DFT results

crystal	symmetry	system	experiment	functional	remark	result
potassium magnesium cadmium arsenide KMg2Cd2As3	#166	neutral As monovacancy (4-fold site), 32-atom simulation cell, with respect to the elemental phases	-	DFT-r2SCAN	-	formation energy 2.6 eV
Ag3 P1 Te4	#31	-	-	DFT-r2SCAN	-	calculated direct band gap 0.171 eV
Ru2CoAl3	P4/mmm	(101) surface, 5.6 Å film	-	DFT-PBEsol	-	work function 4.3 eV
V7Ru5	Cmmm	(010) surface, 6.3 Å film	-	PET-MAD-S 1.6 (machine-learned potential)	-	surface energy γ 2.6 J/m^2
hafnium manganese germanide Hf2Mn3Ge	#166	neutral Mn monovacancy, 24-atom simulation cell, with respect to the elemental phases	-	DFT-HSE06	doubtful: it includes the strain energy of another functional's geometry	formation energy 0.5 eV
magnesium orthosilicate (Mg2SiO4)	#164	Re on the Mg site (site 1 of 2), 1 of 8 replaced	-	DFT-r2SCAN	-	cell parameter a 5.974 Å; lattice constant c 4.752 Å; ⟨d⟩ from the doped site to its 6 NNs 2.221 Å; lattice volume change on a per-atom basis 1.198 %
strontium palladium gold silicide SrPdAuSi2	#119	-	-	DFT-HSE06	-	calculated band gap 0.0 eV
niobium cobalt silicide NbCoSi	#129	(001) facet, 18.5-Å-thick slab	-	MACE-MPA-0 (machine-learned potential)	-	surface energy γ 2.4 J/m^2
scandium chromium arsenide ScCrAs2	#166	(11-20) facet, 7.5-Å-thick slab	-	DFT-HSE06	-	work function 4.6 eV
TiS	P63/mmc	Cu substituting for Ti, 1 in 18	-	DFT-r2SCAN	-	cell parameter a 3.304 Å; lattice constant c 6.326 Å; ⟨d⟩ from the doped site to its 6 NNs 2.496 Å; lattice volume change on a per-atom basis 0.867 %
ScZr2Al	P4/mmm	-	-	WC	-	DOS within ~0.4 eV of E_F 0.940 states/eV per atom
Cd1 Se3 Te1 Zn3	#44	-	-	DFT-r2SCAN	-	m_e* 0.11 m0
NbRu2NiAl2	Amm2	Ga substituting for Al (next to 4 Al, 2 Nb, 4 Ni and 4 Ru), 25% Ga	-	r2SCAN+SOC	-	DOS within ~0.4 eV of E_F 0.533 states/eV per atom
TiPdCuIn	F-43m	(110) surface, 4.4 Å film	-	DFT-PBEsol	-	DOS within ~0.2 eV of E_F 0.968 states/eV per atom
Ag1 Cl3 F3 Te1	#42	-	-	DFT-PBEsol	-	cell volume per atom 25 A^3/atom
LaPdGaAl	R3m	(11-20) surface, 6.4 Å film	-	DFT-PBEsol	-	work function 3.9 eV
rock-salt chromium nitride	-	(001) facet, 18.2-Å-thick slab	-	PBEsol+DMFT	not the ground state	calculated band gap 0.0 eV
intermetallic Co2Pd2Ni	#160	(11-20) facet, 5.2-Å-thick slab	-	DFT-PBEsol	-	surface energy γ 2.1 J/m^2
B1 C3 K2 N3	#43	(010) facet, 6.6-Å-thick slab	-	DFT-HSE06	-	mean nearest-neighbour distance 1.565 Å; geometric slab thickness excluding atomic radii 5.600 Å; min. internuclear distance 1.167 Å
CaAg6Al6	C2/m	neutral Al vacancy (site 2 of 2), 26-atom cell	-	DFT-HSE06	-	DOS within ~0.4 eV of E_F 0.262 states/eV per atom
orthorhombic dicobalt silicide	-	-	a = 4.906, b = 3.729, c = 7.09 Å (powder, Guinier X-ray diffraction, on the paper's own axes), density = 7.28 g/cm³ (C37)	DFT-r2SCAN	-	cell parameter a 4.854 Å; b lattice parameter 3.704 Å; lattice constant c 6.967 Å; D_calc 7.740 g/cm3; mean nearest-neighbour distance 2.290 Å; min. internuclear distance 2.272 Å
beta-tellurium monoiodide	-	-	band gap = 0.78 eV (β, single crystal, thermal gap from conductivity, electrical conductivity vs temperature)	HSE06+D3(BJ)	-	calculated band gap 1.3 eV
intermetallic Hf3TiIn	#63	(001) facet, 8.7-Å-thick slab	-	MACE-MPA-0 (machine-learned potential)	-	surface energy γ 1.6 J/m^2
intermetallic Pt2CuAl	#123	Zn on the Al site, 1 of 8 replaced	-	DFT-r2SCAN	-	cell parameter a 3.967 Å; lattice constant c 3.496 Å; ⟨d⟩ from the doped site to its 12 NNs 2.709 Å; lattice volume change on a per-atom basis 0.024 %